Calculated properties

formula  symmetry  system  method  remark  result
orthorhombic AgTe3I  Pmna  -  HSE06  -  theoretical bandgap 1.6 eV
orthorhombic RbAuS  Cmcm  -  HSE06  -  theoretical minimum direct band gap 3.15 eV
I/F-terminated Si(111) (I:F = 2:1, ε = −3%)  -  -  Ours   (LDA)  -  grafting energy E_graft -0.713 eV per site; ionisation potential 5.04 eV
Y3ScH  Pm-3m  (111) surface  r2SCAN+rVV10  -  surface energy 1.2 J/m²
CsPdBr3  P21/c  -  HSE06  -  theoretical bandgap 2.5 eV
crystal of BP with beryllium doping of 10^19.6 per cm³, thermally annealed at 600 °C following 1100 °C growth at anion share 0.5 under hydrogen at 10^−1 bar  -  -  VASP (PBEsol with hybrid band edges)  -  base-10 logarithm of the hole concentration per cm³ 19.59; acceptor energy level 0.0792 eV; dopant supersaturation 0.394 eV
YTaON2  Ama2  -  r²SCAN  -  theoretical density 8.62 g/cm3; E_hull (compound itself excluded from the hull) 67 meV atom⁻¹; cohesion energy 7.08 eV/atom
rhombohedral Ti5Al2C4  R-3m  -  r²SCAN  -  theoretical density 4.13 g/cm3; E_hull (compound itself excluded from the hull) 60 meV atom⁻¹; cohesion energy 6.35 eV/atom; total density of states (TDOS) at E_F 0.31 per eV per atom
monoclinic Ca2P2S6  P21/c  -  PBEsol ΔSCF, scaled to measurement  -  estimated energy of the first Ce³⁺ 4f–5d absorption band 3.11 eV
orthorhombic Nd3Cu4Ge4(011) surface  Immm  -  r²SCAN  on (011), nearest to Ge and Nd  r2SCAN activation energy for H2 dissociation from the gas phase 0.21 eV; E_a(H2* dissociation, r2SCAN) 0.39 eV; transition-state energy E_TS for dissociative adsorption of H2 (r²SCAN) 0.21 eV; final-state energy for H2 dissociation onto adjacent sites (r2SCAN) 0.04 eV
chalcopyrite CdSiAs2  I-42d  -  the study of doping limits (r2SCAN, against HSE06's band edges)  -  p-type dopability limit above the valence band edge -0.35 eV; depth of the n-type pinning level below the bottom of the conduction band 0.03 eV
K4FeCrO8  Pmn21  -  r2SCAN+U  -  theoretical density 2.84 g/cm3; E_hull (compound itself excluded from the hull) 36 meV atom⁻¹
hexagonal La3Mg3Ni2Au  P-6  -  r²SCAN  -  atomic volume 23 A^3/atom
VMn  Pm-3m  (110) surface  r²SCAN  -  surface energy 2.2 J/m²
hexagonal Pd6Bi2As  P-62m  -  r²SCAN  -  theoretical density 11.54 g/cm3; E_hull (compound itself excluded from the hull) 65 meV atom⁻¹; cohesion energy 3.82 eV/atom; total density of states (TDOS) at E_F 0.46 per eV per atom
tetragonal KLiO  P4/nmm  -  HSE06  -  theoretical bandgap 4.8 eV